Calculated properties

At the r²SCAN level, orthorhombic Ti5Ge4 (Pnma, No. 62) shows a shear modulus of 86 GPa and a Young's modulus of 214 GPa.
According to r2SCAN+rVV10, CrV5F24 (P-1) has a shear modulus of 25 GPa and a Young's modulus of 59 GPa.
At the r²SCAN level, triclinic Cu6RhO8 (P-1, No. 2) shows a shear modulus of 42 GPa and a Young's modulus of 113 GPa.
According to r²SCAN, tetragonal Cu4SiP11 (P-4, No. 81) has a shear modulus of 50 GPa and a Young's modulus of 130 GPa.
According to r²SCAN, CaCu5-type SrCu5 has a shear modulus of 35 GPa and a Young's modulus of 93 GPa.
According to r2SCAN+U, monoclinic Cu2As2O7 (C2/c, No. 15) has a shear modulus of 39 GPa and a Young's modulus of 99 GPa.
At the r²SCAN level, tetragonal Zr3P (P4_2/n, No. 86) shows a shear modulus of 69 GPa and a Young's modulus of 175 GPa.
According to r²SCAN, LaB2C (Pbam) has a shear modulus of 109 GPa and a Young's modulus of 266 GPa.
According to r²SCAN, trigonal Y6Zr3NbSn6 (P312, No. 149) has a shear modulus of 54 GPa and a Young's modulus of 134 GPa.
According to r2SCAN+rVV10, monoclinic Ac5Mg2AlSi2N10 (P2_1/m, No. 11) has a shear modulus of 68 GPa and a Young's modulus of 175 GPa.
At the r2SCAN+rVV10 level, SnSb2I2 (P-3m1) shows a shear modulus of 10 GPa and a Young's modulus of 26 GPa.
According to r²SCAN, orthorhombic Gd2Zr2O7 (Amm2, No. 38) has a shear modulus of 91 GPa and a Young's modulus of 233 GPa. Experiment gives Gd2Zr2O7 (Fd-3m) a shear modulus of 92 GPa (ultrasonic pulse-echo) and a Young's modulus of 236 GPa (ultrasonic pulse-echo).
At the r²SCAN level, tetragonal ScRu2Al2 (I4/mmm, No. 139) shows a shear modulus of 82 GPa and a Young's modulus of 211 GPa.
At the r2SCAN+rVV10 level, monoclinic ScIrO4 (P2_1/c, No. 14) shows a shear modulus of 72 GPa and a Young's modulus of 192 GPa.
At the r²SCAN level, hexagonal IrAl3 (P6_3/mmc, No. 194) shows a shear modulus of 63 GPa and a Young's modulus of 169 GPa.
At the r²SCAN level, orthorhombic Nb3VO10 (Imm2, No. 44) shows a shear modulus of 32 GPa and a Young's modulus of 87 GPa.
At the r2SCAN+U level, Li4Be3V3O12Cl (P-43n) shows a shear modulus of 34 GPa and a Young's modulus of 86 GPa.
At the r2SCAN+U level, WO3 (R3c) shows a shear modulus of 21 GPa and a Young's modulus of 56 GPa.
According to r2SCAN+U+rVV10, monoclinic TaVO5 (P2_1/c, No. 14) has a shear modulus of 38 GPa and a Young's modulus of 85 GPa.
At the r²SCAN level, tetragonal Ti3Co2 (P4/mmm, No. 123) shows a shear modulus of 77 GPa and a Young's modulus of 197 GPa.
According to r²SCAN, rhombohedral Zn5In4N6 (R-3m, No. 166) has a shear modulus of 33 GPa and a Young's modulus of 90 GPa.
According to r²SCAN, orthorhombic BaCaGeO4 (Pnma, No. 62) has a shear modulus of 42 GPa and a Young's modulus of 108 GPa.
At the r2SCAN+U level, triclinic Pb5V3O13 (P-1, No. 2) shows a shear modulus of 24 GPa and a Young's modulus of 64 GPa.
At the r²SCAN level, orthorhombic InAl2As3 (Cmc2_1, No. 36) shows a shear modulus of 38 GPa and a Young's modulus of 97 GPa.